Calculated properties

orthorhombic Na₂CuP (sodium copper phosphide) (Cmcm, no. 63) by r2SCAN -> computed Eg^dir 1.00 eV
orthorhombic Sr₃SnSe₂S₂ (Fmm2, no. 42) by HSE06 -> formation energy from the elements -1.81 eV/atom
monoclinic BiI₂Cl (C2/m, no. 12) by r2SCAN+rVV10 -> formation energy from the elements -0.72 eV/atom
trigonal CuInSe₂ (copper indium selenide) (P3m1, no. 156), nonmagnetic calculation by r2SCAN -> V/N 22.3 Å³/atom [experiment: CuInSe2 (I-42d): volume = 24.26 Å³/atom (diffraction)]
orthorhombic InS (indium sulfide) (Pnnm, no. 58) by r2SCAN -> formation energy from the elements -0.70 eV/atom [experiment: formation enthalpy = -0.716 eV/atom (298 K)]
orthorhombic ScOsB₂ (scandium osmium boride) (Pnma, no. 62) by r2SCAN -> V/N 11.3 Å³/atom
tetragonal CaZrF₆ (calcium zirconium fluoride) (P4₂/m, no. 84) by r2SCAN -> density ρ 3.99 g/cm^3, ΔE vs. competing phases 6 meV/atom, cohesive energy Ec 5.77 eV/atom
trigonal CaI₂ (calcium iodide) (P-3m1, no. 164), temperature: 300 by Boltzmann equation in PET-MAD, on a structure that the potential relaxed and DFT didn't -> ratio of coherences' conductivity κC to total lattice thermal conductivity at 300 K (Boltzmann equation, machine-learned force field) 13 %, four-phonon scattering fraction for heat-carrying phonons at 300 K (BTE, MLIP) 17 %, phonon MFP at 50% of cumulative κL at 300 K from the Boltzmann transport equation with an MLIP 15.1 nm
tetragonal Sr-Mg-Sn compound SrMg₄Sn₄ (P4/mmm, no. 123) by r2SCAN -> maximum zone-center phonon frequency without the nonanalytic correction 231 cm⁻¹, lowest optical phonon frequency 54 cm⁻¹, frequency of Sr vibrating in phase with its periodic images 75 cm⁻¹
orthorhombic Ce₂IrN₃ (cerium iridium nitride) (Immm, no. 71) by r2SCAN -> computed Eg 0.00 eV
rhombohedral LuBiTe₃ (lutetium bismuth telluride) (R3m, no. 160) by HSE06 -> computed Eg^dir 1.46 eV
orthorhombic Li₂HgI₄ (lithium mercury iodide) (Pmm2, no. 25) by r2SCAN with spin-orbit coupling -> single-axis share of the spin texture at the conduction band minimum in r²SCAN 98 %, r2SCAN spin splitting at the conduction band minimum 75 meV, single-axis spin fraction at the valence band edge in r²SCAN 72 %, spin splitting at the top of the valence band with the r2SCAN meta-GGA 29 meV, linear-in-k spin-splitting parameter of the conduction band edge from r²SCAN 1.12 eV Å
cubic perovskite LiBaF₃ by r2SCAN+rVV10 -> maximum zone-center phonon frequency without the nonanalytic correction 393 cm⁻¹, position of the strongest IR band 393 cm⁻¹, relative contribution of the strongest band to the total infrared intensity 48 %, IIR of the most intense line 655 km/mol per formula unit, total integrated infrared absorption intensity per unit volume 22.10 km/mol per Å³
tetragonal Lu-Hf-Nb-In compound LuHf₂Nb₃In₂ (P4/mmm, no. 123) by LDA -> total magnetic moment per atom 0.00 μB per atom
cubic Ni-Hg compound NiHg₄ (Im-3m, no. 229) by r2SCAN -> minimum over directions of the r2SCAN phonon-limited resistivity ρ at 300 K 15.85 μΩ·cm, maximum-to-minimum directional resistivity ratio from the r²SCAN functional 1, phonon-limited resistivity at 77 K from the Ziman formula (r2SCAN) 3.46 μΩ·cm, phonon-limited (1/ρ)(dρ/dT) at T = 300 K from r2SCAN 0.34 % per K, electron transport lifetime τtr at 300 K (Drude model, r2SCAN) 22.5 fs, intraband plasma energy at the r2SCAN level 3.70 eV
tetragonal BaLaAl₂O₆ (barium lanthanum aluminum oxide) (P4/mmm, no. 123) by r2SCAN, harmonic -> lowest zone-center optical phonon frequency from r2SCAN (imaginary modes shown as negative) 105 cm⁻¹, r2SCAN frequency of the highest-lying Γ phonon before the LO-TO correction 624 cm⁻¹, r2SCAN frequency of the softest cell-doubling mode (imaginary shown as negative) 77 cm⁻¹, largest imaginary phonon frequency (r2SCAN, given as negative, 0 if none) 0 cm⁻¹, highest frequency in the r²SCAN phonon dispersion 718 cm⁻¹, first moment of the normalized r2SCAN phonon density of states 334 cm⁻¹
rhombohedral CsGeBr₃ (R3m, no. 160) by r2SCAN -> density ρ 4.03 g/cm^3, ΔE vs. competing phases -30 meV/atom, cohesive energy Ec 2.95 eV/atom
orthorhombic TiOCl₂ (Imm2, no. 44) by r2SCAN -> clamped-ion dielectric permittivity ε(∞) 4.17
GeSb2Te4 (R3m) by optB86b-vdW -> formation energy from the elements -0.10 eV/atom [experiment: GeSb2Te4 (layered tetradymite-like, R-3m): formation enthalpy = -79.14 kJ/mol (298 K, silver-saturated, extrapolated from 455-505 K, EMF of galvanic cells)]
tetragonal NiRhSb (nickel rhodium antimonide) (P4/nmm, no. 129) by r2SCAN -> computed Eg 0.00 eV
rhombohedral CaHgO₂ (calcium mercury oxide) (R-3m, no. 166) by r2SCAN -> electron band mass 0.64 m₀
tetragonal Li₂CuSi₂ (lithium copper silicide) (I4₁/amd, no. 141) by linear response in PBEsol -> electron-phonon mass enhancement parameter λ 0.29
orthorhombic HgI₂ (mercury iodide) (Pnma, no. 62) by HSE06+D3 -> computed Eg^dir 2.27 eV, density ρ 6.46 g/cm^3, ΔE vs. competing phases 13 meV/atom [experiment: HgI2 (P42/nmc): band gap = 2.13 eV, density = 6.4 g/cm³ (300 K)]
trigonal Li₂CrO₂F (P-3m1, no. 164) by r2SCAN+U -> formation energy from the elements -2.66 eV/atom
cubic Mg-Ru-Zn compound Mg₂RuZn (Fm-3m, no. 225) by r2SCAN -> solar absorption efficiency of a flat surface 36 %, plasmonic figure of merit −ε′/ε″ at 633 nm 0.39, reflectivity R(λ = 633 nm) 56 %, light transmittance τv of a layer of thickness 10 nm under daylight illumination 33 %, ΔR between polarizations at 633 nm 0 points, mean imaginary relative permittivity ε″ due to interband transitions in the 800–2500 nm range 34.4
CaTiN2 (P4/nmm) by r2SCAN -> density ρ 3.58 g/cm^3, ΔE vs. competing phases -92 meV/atom, cohesive energy Ec 5.73 eV/atom
monoclinic Cs₂MoO₄ (cesium molybdenum oxide) (Cm, no. 8) by r2SCAN -> density ρ 4.31 g/cm^3, cohesive energy Ec 4.85 eV/atom [experiment: Cs2MoO4 (orthorhombic, Pnma): density = 4.36 g/cm³ (ceramic, 298 K, theoretical density from X-ray lattice parameters, powder XRD)]
zinc-blende BeO, temperature: 300, bands: hse06, carriers: holes, doping: 19 by AMSET (r2SCAN's bands fitted to HSE06's, with spin-orbit coupling) -> AMSET thermopower at 300 K for 10¹⁹ cm⁻³ hole doping 488 uV/K
Th2BeAl2Si (Imm2) by r2SCAN -> formation energy from the elements -0.55 eV/atom
hexagonal KTa₃O₅F₆ (P-62m, no. 189) by r2SCAN -> density ρ 5.47 g/cm^3, cohesive energy Ec 6.23 eV/atom
hexagonal Zr₅Sb₃ (zirconium antimonide) (P6₃/mcm, no. 193) by r2SCAN -> V/N 22.6 Å³/atom
tetragonal LaRu₂Si₂ (lanthanum ruthenium silicide) (I4/mmm, no. 139) by PBEsol -> average linear CTE at 300 K from full quasi-harmonic PBEsol calculations 7.1 ppm/°C, degree of compensation of positive thermal expansion by NTE modes at T = 300 K, calculated with PBEsol 0.0 %